Q: What does DFT (r2SCAN) give for hexagonal Rb$_2$Te$_2$ (space group P$\bar{6}$2m)?
A: The ordinary refractive index is 1.766 and the refractive index for light polarized along the c axis is 2.400.

Q: What does r2SCAN and r2SCAN+rVV10 give for InSbSe3 (space group Cmc21)?
A: The refractive index for light polarized along the a axis is 3.724, the refractive index for light polarized along the b axis is 3.048 and the refractive index for light polarized along the c axis is 3.509.

Task: estimate the DFT (r2SCAN) result for Ag3PO4 (space group R3c).
Answer: ordinary refractive index 2.042 and refractive index for light polarized along the c axis 2.051
As measured, Ag3PO4 (P-43n) has a refractive index of 1.975 (powder, at 589 nm, grain immersion in index oils). As measured, Ag3PO4 (cubic H2_1, P-43n) has a refractive index of 1.975 (at 589 nm).

Task: estimate the r2SCAN and r2SCAN+rVV10 result for tetragonal AgCd$_2$InS$_4$ (space group I$\bar{4}$2m).
Answer: ordinary refractive index 2.451 and refractive index for light polarized along the c axis 2.438

Q: What does r2SCAN and r2SCAN+rVV10 give for hexagonal ZrSe$_2$ (space group P6$_3$mc)?
A: The ordinary refractive index is 3.524 and the refractive index for light polarized along the c axis is 2.400.

Task: estimate the DFT (r2SCAN) result for orthorhombic CsSmGeS$_4$ (space group P2$_1$2$_1$2$_1$).
Answer: refractive index for light polarized along the a axis 2.215, refractive index for light polarized along the b axis 2.171 and refractive index for light polarized along the c axis 1.975

Task: estimate the DFT (r2SCAN) result for monoclinic Sr$_2$P$_6$O$_{17}$ (space group P2$_1$).
Answer: refractive index for light polarized along the b axis 1.582, refractive index with the optical electric field at polar angle 29° from the z-axis and azimuthal angle 0° from the x-axis 1.584 and refractive index with the optical electric field at polar angle 61° from the z-axis and azimuthal angle 180° from the x-axis 1.590

Q: What does DFT (r2SCAN) give for Cu3PSe2S2 (space group Pmn21)?
A: The refractive index for light polarized along the a axis is 3.109, the refractive index for light polarized along the b axis is 3.219 and the refractive index for light polarized along the c axis is 3.245.

Task: estimate the DFT (r2SCAN) result for monoclinic Al$_3$AsTe$_3$ (space group Cm).
Answer: refractive index for light polarized along the b axis 2.759, refractive index with the optical electric field at polar angle 12° from the z-axis and azimuthal angle 0° from the x-axis 2.789 and refractive index with the optical electric field at polar angle 78° from the z-axis and azimuthal angle 180° from the x-axis 2.812

Q: What does DFT (r2SCAN) give for hexagonal La$_3$CuSiS$_7$ (space group P6$_3$)?
A: The ordinary refractive index is 2.567 and the refractive index for light polarized along the c axis is 2.511.

Task: estimate the DFT (r2SCAN) result for rhombohedral AgAlO$_2$ (space group R3m).
Answer: ordinary refractive index 2.212 and refractive index for light polarized along the c axis 2.349

Q: What does r2SCAN and r2SCAN+rVV10 give for 4H-PbI$_2$ (space group P6$_3$mc)?
A: The ordinary refractive index is 2.466 and the refractive index for light polarized along the c axis is 2.156.
In the lab, PbI2 (P-3m1) shows a refractive index of 2.8 (at 589 nm, in the basal plane) and a refractive index of 2.13 (at 589 nm, along c).